{"formula": "Ta₂GaAlSr₄O₁₂", "sg": "P4/m", "xc": "GGA-PBEsol", "excess enthalpy over a mechanical mixture of P4/mcc Sr₂GaTaO₆ and P4/mcc Sr₂AlTaO₆ [meV per atom]": 0.472}
{"formula": "NbSiC₂", "sg": "P6₃mc", "xc": "GGA-PBEsol", "cell volume per atom [Å³/atom]": 12.1}
{"formula": "hexagonal HgO", "sg": "P3121", "case": "neutral Hg vacancy, 24-atom cell", "xc": "HSE06@PBE", "remark": "doubtful", "theoretical largest E_g near the Fermi energy [eV]": 0.834, "experiment": "undoped HgO (Pnma): band gap 1.9 eV (powder)"}
{"formula": "B1 NaF(0 0 1)", "case": "7.0 Å thick", "xc": "PW91", "surface energy σ [J m-2]": 0.27}